According to PET-OMat-S (machine-learned potential), Au$_{2}$O$_{3}$ (Fdd2) (at 2 GPa) has an atomic volume of 13.5 Å³ per atom. In the lab, Au2O3 (Fdd2) at ambient pressure shows a volume of 12.95 Å³/atom (diffraction).